Simulation summary

A film, in (100) orientation, of Zn2MgTe3 (thickness ≈ 11 Å, indexed as {110} in the underlying cubic cell, O substituted for the outermost Te) was studied in r²SCAN+D3(BJ) (remark: doubtful: the gap is so narrow that the bands may be crossed or inverted), where its computed smallest direct gap equals 0.177 eV. When bulk InTlS2 (layered, C2/c) is measured, the smallest direct gap is 2.58 eV (10 K, absorption and reflection spectroscopy). an InTlS2-II(11-20) slab (R-3m) (thickness t = 7.7 Å) was studied in HSE06 hybrid DFT, where its computed smallest direct gap equals 1.751 eV. a Hg4MgTe5(100) slab (I-4m2) (thickness t = 9.2 Å) was studied in DFT (PBE), where its computed smallest direct gap equals 1.140 eV. Within PBEsol+D3, a Sn2F3I(110) slab (Cmcm) (thickness t = 8.1 Å) is found to have a computed smallest direct gap of 2.819 eV. In experiments on bulk Bi2Te3 (R-3m), the smallest direct gap is 0.18 eV. Within HSE06+D3(BJ), a sheet of Bi2Te3 (R-3m) (2 layers) is found to have a computed smallest direct gap of 0.903 eV. As measured, In0.5Ga0.5N (alloy, wurtzite, P63mc) has a band gap of 1.75 eV (film, 295 K, optical absorption). Within HSE06@PBE, InGaN2 (P3m1) is found to have a computed smallest direct gap of 1.509 eV. As measured, Sb2Se3 (Pnma) has a smallest direct gap of 1.22 eV. Sb2Se3 (Pnma) was studied in PBE+D3(BJ), where its computed smallest direct gap equals 0.815 eV. As measured, bulk Bi2Te2Se (kawazulite, rhombohedral tetradymite-type, R-3m) has a band gap of 0.3 eV (single crystal, 295 K, infrared reflectance with Kramers-Kronig analysis). A 2D form of Bi2Te2Se (R-3m) (2-layer) was studied in DFT-LDA, where its computed smallest direct gap equals 0.574 eV. Experiment gives InTe (P63/mmc) a band gap of 2.1 eV (film, 1 layer, scanning tunnelling spectroscopy). Within HSE06@PBE, a 2D form of InTe (P-6m2) (3-layer) is found to have a computed smallest direct gap of 1.220 eV. Within DFT-LDA, a (001) film of BaCl2 (about 9 Å thick) is found to have a computed smallest direct gap of 5.163 eV. CdPbS2 (Pmn21) was studied in DFT (PBEsol), where its computed smallest direct gap equals 1.435 eV. Within DFT (PBEsol), the (100) surface of IrSbTe (Pca21) (6.4 Å film) is found to have a computed smallest direct gap of 0.545 eV.